CaMgSb2 (Pnma) was studied in r2SCAN, where its density equals 4.56 g/cm^3, its E_compound − E_competing phases equals 50 meV atom⁻¹, its atomization energy per atom equals 3.00 eV/atom and its Fermi-level density of states equals 0.04 per eV per atom.
Sr2Bi4Ti5O18 (#41) was studied in r2SCAN with the gap of HSE06, with independent particles, where its imaginary refractive index k of the film at 532 nm equals 0.00 and its Re(ñ) of the film at 532 nm equals 2.40.
cesium auride oxide (Cs3AuO) (#194) was studied in Slack's formula on r2SCAN+rVV10's elastic constants, where its lattice thermal conductivity at room temperature from the Slack model equals 0.121 W/(m K).
Li2Ni2Si (#166) was studied in PBEsol, where its compression modulus equals 86 GPa.
The (101) surface of Mn3O5(OH) (#62) was studied in r2SCAN, where its ionization potential (IP) equals 5.90 eV.
Within r2SCAN+rVV10, MgZrN2 (#141) is found to have an aa component of the lattice thermal conductivity tensor at room temperature (BTE with r2SCAN force constants) of 14.50 W/(m K), a r2SCAN lattice thermal conductivity κL in the b direction at room temperature from the phonon Boltzmann equation of 14.50 W/(m K), a lattice thermal conductivity along the c axis at room temperature (BTE, r2SCAN) of 11.64 W/(m K), a MFP below which phonons contribute 50% of κ_lat at room temperature (r²SCAN, BTE) of 122.1 nm, a direction-averaged phonon thermal conductivity of the isotopically pure crystal at room temperature from the Boltzmann transport equation with r2SCAN of 13.85 W/(m K) and a r2SCAN BTE 4ph share of heat-carrying phonon scattering at room temperature of 8.6 %.
In experiments on Ca2InN (Cmcm), the superconducting temperature is 0.6 K (from the heat capacity's jump, on a polycrystal). Within isotropic Eliashberg theory in r2SCAN, Ca2InN (#63) is found to have an isotropic Eliashberg Tc of 2.9 K.
Zr8O2N3 (R-3m) (temperature: 300) was studied in r2SCAN, where its r2SCAN BTE 4ph share of heat-carrying phonon scattering at room temperature equals 5.0 % and its MFP below which phonons contribute 50% of κ_lat at room temperature (r²SCAN, BTE) equals 67.6 nm.
Within r2SCAN+rVV10, Y6PoO12 (#148) is found to have a density of 5.90 g/cm^3, an E_compound − E_competing phases of -51 meV atom⁻¹ and an atomization energy per atom of 6.63 eV/atom.
Within r2SCAN, the (112) surface of ordered Hf0.5Zr0.5TiP (#107) is found to have a specific surface energy of 1.93 J/m^2.
Hf2ZnN (#63) was studied in r2SCAN+rVV10, where its E_form equals -1.14 eV/atom.
AgFe2V3O12 (P-1) was studied in Meep, on r2SCAN+U with the gap of HSE06, where its 248 nm extinction ratio as a wire-grid polarizer equals 20.1 dB and its wire-grid transmittance T at λ = 248 nm equals 53 %.
Within AMSET without the carriers' screening of phonons (r2SCAN's bands fitted to HSE06's, with spin-orbit coupling), SrZnOSe (P63mc) is found to have a relative contribution of polar optical phonons to hole scattering in the pure crystal at 600 K of 96 %, a best-to-worst-axis S²σ ratio at 600 K from AMSET, at the hole concentration that maximises the best-axis S²σ of 5.1, a maximum p-type power factor along the best axis at 600 K from AMSET of 5.4 μW/(cm K²), an AMSET electrical conductivity at 600 K for a hole concentration of 10¹⁹ cm⁻³ of 10 S/cm and a μh (p = 10¹⁹ cm⁻³, 600 K, AMSET) of 6 cm² V⁻¹ s⁻¹.
Within r2SCAN, InSn2S4 (#65) is found to have a modulus of rigidity (G) of 27 GPa and a Young's modulus (Y) of 69 GPa.
Within r2SCAN, the (120) surface of ordered Mg0.75Zn0.25O (#31) is found to have a specific surface energy of 1.42 J/m^2.
Within an index that was given by hand, HfCuGeAs (#129) (gap: HSE06, wavelength: 365, period: 100, width: 30, height: 150) (remark: with an index that was given by hand) is found to have a 365 nm extinction ratio as a wire-grid polarizer of 33.0 dB, a wire-grid transmittance T at λ = 365 nm of 66 %, a Re(ñ) of the film at 365 nm of 2.69 and an imaginary refractive index k of the film at 365 nm of 2.87.